Computed values

Calculations on ordered Ge₀.₉Sn₀.₀₅Si₀.₀₅ in #8 with PET-OMat-S (machine-learned potential) yield a bulk modulus K of 55 GPa.

Calculations on a sheet of NaIn2Ga3O6 with GGA-PBE yield a calculated energy gap of 0.00 eV.

Calculations on the (010) surface of LiCaN in Pnma (5.4 Å film) with TPSS yield a conduction band minimum below the vacuum level of 2.53 eV.

Calculations on InAl₃AsBi₃ in #8 with GGA-PBEsol yield a heat of formation of 0.01 eV/atom.

With GGA-PBEsol, we obtain for Sn at the As position (SnAs) (site 3 of 6) in indium gallium arsenide (InGa₅As₆) in #6 (8.33% Sn-doped) a unit-cell edge length a of 7.091 angstrom, a unit-cell parameter b of 4.021 angstrom, a cell length c of 10.10 angstrom, an avg. dopant–NN distance (4 neighbors) of 2.639 angstrom and a volumetric strain based on volume per atom of 1.978 %.

Calculations on ordered Sc₀.₂₅In₀.₇₅N in #6 with r²SCAN yield a unit-cell edge length a of 5.647 angstrom, a unit-cell parameter b of 3.548 angstrom, a cell length c of 6.128 angstrom and a conventional-cell β of 90.03 degrees.

With DFT-LDA, we obtain for the (001) CoNiGeSi surface in #11 (d_slab = 17.5 Å) a work function Φ of 4.77 eV.

Calculations on the (010) surface of Sc2In2AlN5 in Imm2 (6.8 Å film) with GGA-PBEsol yield an average distance from each atom to its closest neighbor of 2.180 angstrom, a slab thickness d between the centres of the outermost atoms of 4.664 angstrom and a smallest interatomic separation of 2.062 angstrom.

With MS2, we obtain for a neutral vacant Al site (VAl) (site 3 of 5) in gallium aluminum phosphide (GaAl₅P₆) in #8 (36-atom host supercell) a calculated largest eigenvalue gap in the neighborhood of the Fermi level of 1.007 eV and a calculated electronic gap between occupied and empty levels of 0.454 eV.

With GGA-PBEsol, we obtain for Co in Fm-3m a cell volume per atom of 10.4 Å3/atom. Experimentally, it has a volume of 11.17 Å³/atom (diffraction).

Calculations on the (11-20) RbBa₂PCl₂ surface in #187 (d_slab = 8.9 Å) with GGA-PBEsol yield a conduction band minimum below the vacuum level of 1.83 eV.

Calculations on the (001) B33 ZrNi surface in #63 (d_slab = 12.2 Å) with SCAN yield an average DOS within approximately ±0.2 eV of the Fermi level of 0.734 states/eV per atom.

With GGA-PBEsol, we obtain for the (001) intermetallic FeCo₃ surface in #15 (d_slab = 8.1 Å) an average distance from each atom to its closest neighbor of 2.411 angstrom, a slab thickness d between the centres of the outermost atoms of 6.134 angstrom and a smallest interatomic separation of 2.396 angstrom.

With GGA-PBEsol, we obtain for In₃As₂Sb in #156 a unit-cell edge length a of 4.410 angstrom and a cell length c of 10.81 angstrom.

Calculations on I substituting for S (site 3 of 4) in InGa3S4 in P3m1 (1 in 16) with r²SCAN (remark: doubtful: the moment doesn't fit the electron count, so bands are partly filled on this k-mesh) yield a net spin magnetization integrated over the cell of 0.810 Bohr magnetons and a highest spin magnetic moment among all atomic sites of 0.071 Bohr magnetons.

With GGA-PBEsol, we obtain for Cl at the S position (ClS) (next to 3 Re) in MoRe₃S₄Te₄ in #160 (1 in every 8 substituted) an average DOS within approximately ±0.4 eV of the Fermi level of 0.205 states/eV per atom.

Calculations on a (110)-cut slab of Ge₂N₂O (roughly 9 Å in thickness, outermost N sites occupied by P) with HSEsol yield an ionisation energy of 6.12 eV.

Calculations on Pb4CdS4Se in Cm with GGA-PBEsol yield a heat of formation of -0.53 eV/atom.

Calculations on the (101) Bi₂O₂Se surface in #139 (d_slab = 11.1 Å) with r²SCAN yield an average distance from each atom to its closest neighbor of 2.342 angstrom, a slab thickness d between the centres of the outermost atoms of 9.699 angstrom and a smallest interatomic separation of 2.147 angstrom.

Calculations on the (11-20) w-BN surface (d_slab = 7.7 Å) with r²SCAN yield a conduction band minimum below the vacuum level of 2.33 eV. Experimentally, BN (cubic, F-43m) has an electron affinity of -0.3 eV.

With MACE-MPA-0 (machine-learned potential), we obtain for silver gallium oxide (AgGaO₂) in #122 a min. optical phonon freq. at Γ (imag. as negative) of 32.83 1/cm.

Calculations on cubic LaAlO₃ in #221 with TPSS (remark: doubtful) yield a mh* (harmonic average over directions) of 0.878 m₀.

With MACE-MPA-0 (machine-learned potential), we obtain for titanium aluminum gallium oxide (Ti₂AlGaO₆) in #146 a cell volume per atom of 10.1 Å3/atom.

With PBEsol+D3, we obtain for SiC in #156 a calculated largest eigenvalue gap in the neighborhood of the Fermi level of 1.850 eV and a calculated electronic gap between occupied and empty levels of 1.850 eV. As measured, SiC (2H, P63mc) has a band gap of 3.33 eV.